Computed values

GGA-PBEsol run on Ta3C2 [P63/mmc] finished: volume = 13.1 Å³/atom
PBE+D3(BJ) run on monoclinic gold scandium chloride (AuScCl₄) [C2/m, No. 12], in the AuScBr₄ lattice finished: mean distance to the nearest neighbour = 2.535 Å, mean distance from the Cl site to its first shell of neighbours = 2.568 Å
PET-MAD-S 1.6 (machine-learned potential) run on orthorhombic lead metastannate [Amm2, No. 38] (remark: without LO-TO splitting) finished: top optical phonon = 649 cm-1
LDA (VWN) run on Sc2Ge2Te5 [P-3m1] finished: mean electron mass = 0.49 m_e
GGA-PBEsol run on wurtzite InP [P63mc] finished: calculated band gap = 0.42 eV; vs lab value: InP (P63mc): band gap = 1.42 eV (nanostructure, 300 K, photoluminescence)
mBJ run on cubic lead nickel tungstate [Fm3̄m, No. 225] finished: mean electron mass = 2.62 m_e
DFT-LDA run on Hf3ZrO8 [C2/m], -3% biaxial strain in the (001) plane, other dimensions held finished: mean electron mass = 0.62 m_e
DFT-LDA run on ScB2N3 [Amm2] (remark: doubtful: the gap is so narrow that the bands may be inverted) finished: mean electron mass = 1.02 m_e
GGA-PBE run on tetragonal magnesium lanthanum oxide (MgLa₂O₄) [I4/mmm, No. 139] finished: calculated smallest direct gap = 2.631 eV
revPBE run on rock-salt RbI [Fm-3m] finished: static permittivity = 6.8; vs lab value: static permittivity = 4.9
r²SCAN run on Ni8Ge3Si [Pmm2] finished: lattice constant a = 3.956 Å, lattice constant b = 5.011 Å, lattice constant c = 6.843 Å, density = 8.759 g/cm³, mean distance to the nearest neighbour = 2.342 Å
DFT-LDA run on CaMoS2Cl [I-4m2], +3% uniaxial strain along [100] finished: volume = 23.0 Å³/atom
rev-vdW-DF2 run on tetragonal ordered In₀.₅Ga₀.₅N [P4̄m2, No. 115] finished: bulk modulus = 144 GPa
PET-OMAD-S (machine-learned potential) run on rhombohedral yttrium selenide (Y₄Se₃) [R3̄m, No. 166] finished: bulk modulus = 70 GPa
GGA-PBE run on CaB2SnO6 [R-3], -1.5% biaxial strain in the (10-10) plane finished: energy relative to the unstrained cell = 3.740 meV/atom, mean in-plane stress, positive in tension = -3.216 GPa
r²SCAN run on tetragonal ordered AlP₀.₅As₀.₂₅Sb₀.₂₅ [P4̄2m, No. 111] finished: elastic constant C33 = 116.6 GPa, elastic constant C44 = 56.22 GPa, Poisson's ratio (Hill average) = 0.257, Vickers hardness (empirical estimate) = 6.666 GPa, longitudinal speed of sound in a polycrystal = 6.407 km/s, transverse speed of sound in a polycrystal = 3.664 km/s
PET-MAD-S 1.6 (machine-learned potential) run on rhombohedral AsNaSeTe [R3m, No. 160] finished: lowest optical phonon at the zone centre (negative if imaginary) = 33.18 cm⁻¹
rev-vdW-DF2 run on rhombohedral BiSb₃Se₃Te₃ [R3m, No. 160], -1.5% equibiaxial strain in (001) finished: energy relative to the unstrained cell = 3.551 meV/atom, mean in-plane stress, positive in tension = -1.194 GPa
r²SCAN run on cubic O₃SnTi finished: hole mass (harmonic mean over directions) = 0.370 m_e
r2SCANh run on trigonal indium gallium aluminum arsenide (In₂Ga₃AlAs₆) [P3m1, No. 156] finished: calculated band gap = 0.81 eV
PW91 run on cubic double perovskite barium yttrium niobate (remark: doubtful) finished: hole mass (harmonic mean over directions) = 1.424 m_e
GGA-PBE run on hexagonal zinc indium scandium oxide (Zn₄InScO₇) [P6₃/mmc, No. 194] finished: calculated band gap = 1.24 eV
HSE06@PBE run on SbI3, sheet, -0.8% biaxial strain in its plane finished: calculated band gap = 2.84 eV
HSE06@PBE run on rhombohedral InSbSe₂Te [R3m, No. 160], -2% equibiaxial strain in (0001) (remark: doubtful: the step to a band edge, which was taken from another method's bands, may not hold here) finished: calculated band gap = 0.38 eV